MACE-MPA-0 (machine-learned potential) run on NiPd in P-6m2 finished: B0 = 169 GPa
HSE06@PBE run on In5S5Cl in P21/m, (001) biaxial strain, ε∥ = +2.25%, ε⊥ = 0 finished: computed lowest direct band-gap energy E_dir = 2.087 eV
GGA-PBE run on Pb6S5Se in P-3m1 finished: E_form = -0.6 eV/atom
GGA-PBEsol run on beta-Fe2PO5, -0.5% uniaxial strain parallel to [110] finished: computed band gap = 0.0 eV
PBE+D3 run on tetragonal SnO, -2.4% isotropic strain within the (001) plane finished: volume per atom = 18 A^3/atom; vs measured: unstrained SnO (P4/nmm): volume = 18.13 Å³/atom (296 K, diffraction)
GGA-PBEsol run on CdFe4P4S in I4/mmm finished: electronic DOS in a window of about ±0.2 eV centered on the Fermi energy = 0.705 states/eV per atom, spin polarization P close to the Fermi level = -15.93 %, maximum atom-resolved spin moment = 0.885 Bohr magnetons
PET-OMat-S (machine-learned potential) run on MgLiBi in P4/nmm (remark: without LO-TO splitting) finished: highest-frequency Γ mode without LO–TO splitting = 319 cm⁻¹
TPSS run on FeCo in R-3m finished: magnetization M = 2.1 μB per atom; vs measured: FeCo (Pm-3m): saturation moment per atom = 2.42 μB (ordered alloy)
GGA-PBE run on Ru3Ni3P4 in Pmm2, +0.8% uniaxial strain parallel to [001] finished: lattice parameter a = 3.276 Å, b = 6.636 Å, unit-cell parameter c = 6.008 Å, calculated density = 7.669 g/cm3, mean nearest-neighbour distance = 2.258 Å, minimum first-shell distance around P = 2.197 Å
GGA-PBEsol run on InAl3N4 in Pmn21 finished: calculated density = 4.518 g/cm3, mean nearest-neighbour distance = 1.914 Å, lattice parameter a = 3.195 Å, b = 11.17 Å, unit-cell parameter c = 5.187 Å, average Al-site bond length (4 nearest neighbors) = 1.909 Å
GGA-PBE run on BaCaMg4Sb4 in P2/m finished: average electron effective mass = 0.29 m_0
GGA-PBEsol run on Ag9Sn5 in P3m1 finished: volume per atom = 20 A^3/atom
GGA-PBE run on GeSi2N4 in Cc, +1% uniaxial strain parallel to [010] (remark: doubtful) finished: hole effective mass (harmonic mean over directions) = 1.341 m_0
PET-MAD-S 1.6 (machine-learned potential) run on Tl3VSe4 in I-43m, -1.5% isotropic strain within the (001) plane finished: strain energy = 2.263 meV per atom, direction-averaged in-plane stress σip (positive for tension) = -0.803 GPa
PBE+U run on Ba2ZrTiO6 in P4/mmm, -0.8% isotropic strain within the (100) plane finished: computed lowest direct band-gap energy E_dir = 2.759 eV
r²SCAN run on Mn3PtCu2Sb3 in P3m1 (remark: doubtful: it includes the strain energy of another functional's geometry) finished: E_form = -0.3 eV/atom
HSE03 run on HgMnS2 in P3m1 (remark: not the ground state) finished: magnetization M = 1.2 μB per atom
GGA-PBEsol run on D022 MoAl3 finished: electronic DOS in a window of about ±0.2 eV centered on the Fermi energy = 0.777 states/eV per atom, mean magnitude of the group velocity on the Fermi surface = 3.032 10⁵ m/s, second-order elastic constant C11 = 166.6 GPa, second-order elastic constant C12 = 187.6 GPa, second-order elastic constant C13 = 84.19 GPa, second-order elastic constant C33 = 268.7 GPa
PET-OMAD-S+D3(BJ) (machine-learned potential) run on MgZnO2 in Cm, +0.75% isotropic strain within the (001) plane finished: strain energy = 0.699 meV per atom, direction-averaged in-plane stress σip (positive for tension) = 1.256 GPa
LDA run on In2SbF in P-6m2 finished: volume per atom = 22 A^3/atom
GFN1-xTB (tight binding) run on rock-salt GeC finished: electronic DOS in a window of about ±0.2 eV centered on the Fermi energy = 0.478 states/eV per atom, mean magnitude of the group velocity on the Fermi surface = 5.484 10⁵ m/s
GGA-PBE run on wurtzite MgO finished: hole effective mass (harmonic mean over directions) = 1.016 m_0
PBE+U run on Ag5CoO4 in Pmn21 finished: maximum atom-resolved spin moment = 2.910 Bohr magnetons
GW (G₀W₀@PBE) run on Ti2SnO6 in C2, +2% isotropic strain within the (001) plane finished: computed band gap = 5.7 eV